{"compound": "Ni2BiAsO6", "space_group": "#63", "method": "PBE+U", "magnetic moment per atom [μB/atom]": 0.00}
{"compound": "WO3", "space_group": "#63", "method": "PBE+D3(BJ)", "computed minimum direct band gap [eV]": 1.707, "measured": "WO3 (P21/c): smallest direct gap 3.5 eV (direct optical gap, photoelectrochemical)"}
{"compound": "MnGa", "space_group": "#221", "system": "on the lattice of MnNi", "method": "DFT-LDA", "remark": "doubtful", "N(E) within ~0.4 eV of EF [states/eV per atom]": 1.518}
{"compound": "AlVO4", "space_group": "#113", "system": "at 4 GPa", "method": "PBE0", "computed minimum direct band gap [eV]": 2.954}
{"compound": "Mo2S3Se", "system": "2D sheet, +0.5% biaxial strain in its plane", "method": "DFT (PBEsol)", "total energy per atom referenced to zero strain [meV/atom]": 0.602, "mean normal membrane stress (tension positive) [N/m]": 0.814}
{"compound": "TiMo4Cr3N8", "space_group": "#156", "system": "-1.5% biaxial strain in the (0001) plane", "method": "DFT (PBEsol)", "N(E) within ~0.4 eV of EF [states/eV per atom]": 0.513, "total energy per atom referenced to zero strain [meV/atom]": 9.534, "avg. in-plane stress (+ = tension) [GPa]": -11.30}
{"compound": "WSiC2", "space_group": "P63mc", "system": "-4.5% uniaxial strain along [0001]", "method": "DFT (PBE)", "N(E) within ~0.2 eV of EF [states/eV per atom]": 0.473, "total energy per atom referenced to zero strain [meV/atom]": 29.99, "uniaxial stress (tension positive) [GPa]": -17.71}
{"compound": "CdZn2Te3", "space_group": "C2221", "system": "+2.25% biaxial strain in the (100) plane", "method": "bond-order (force field)", "average volume per atom [A^3/atom]": 30.0}
{"compound": "Sc4AlGaN6", "space_group": "C2/m", "system": "+0.8% biaxial strain in the (001) plane", "method": "DFT (PBEsol)", "total (electronic + ionic) dielectric constant": 90.6}
{"compound": "HfTa2W2C5", "space_group": "Imm2", "method": "SevenNet-l3i5 (machine-learned potential)", "formation energy [eV/atom]": -0.40}
{"compound": "wurtzite GaP", "system": "+1% uniaxial strain along [11-20]", "method": "GW (G₀W₀@PBE)", "computed bandgap energy [eV]": 1.95, "measured": "GaP (P63mc): band gap 2.19 eV (nanostructure, film, 10 K, photoluminescence excitation)"}
{"compound": "Al4PN3", "space_group": "P-43m", "method": "PET-MAD-S 1.6 (machine-learned potential)", "formation energy [eV/atom]": -1.13}
{"compound": "delta-WN", "space_group": "#187", "system": "+2% biaxial strain in the (0001) plane", "method": "DFT-LDA", "a-axis length [Å]": 2.883, "c-axis lattice parameter [Å]": 2.816, "density [g/cm³]": 16.20, "mean nearest-neighbour (NN) spacing [Å]": 2.180, "smallest first-neighbour distance of nitrogen [Å]": 2.180, "longest N–X distance (X = first-shell neighbor) [Å]": 2.180, "measured": "unstrained WN (hP2, P-6m2): a = 2.9 Å; unstrained WN (hexagonal, P-6m2): density 15940 kg/m³, or 15.94 g/cm³"}
{"compound": "GaInAsSb", "space_group": "#160", "method": "PW91", "formation energy [eV/atom]": -0.22}
{"compound": "RuNi3Si8", "space_group": "#12", "method": "PET-OMat-S (machine-learned potential)", "formation energy [eV/atom]": -0.36}
{"compound": "GeBi2S2Te2", "system": "2D sheet, +3.2% uniaxial strain in its plane, at right angles to a shortest lattice vector, other dimensions held", "method": "WC", "remark": "doubtful", "conduction band minimum below the vacuum level [eV]": 4.79}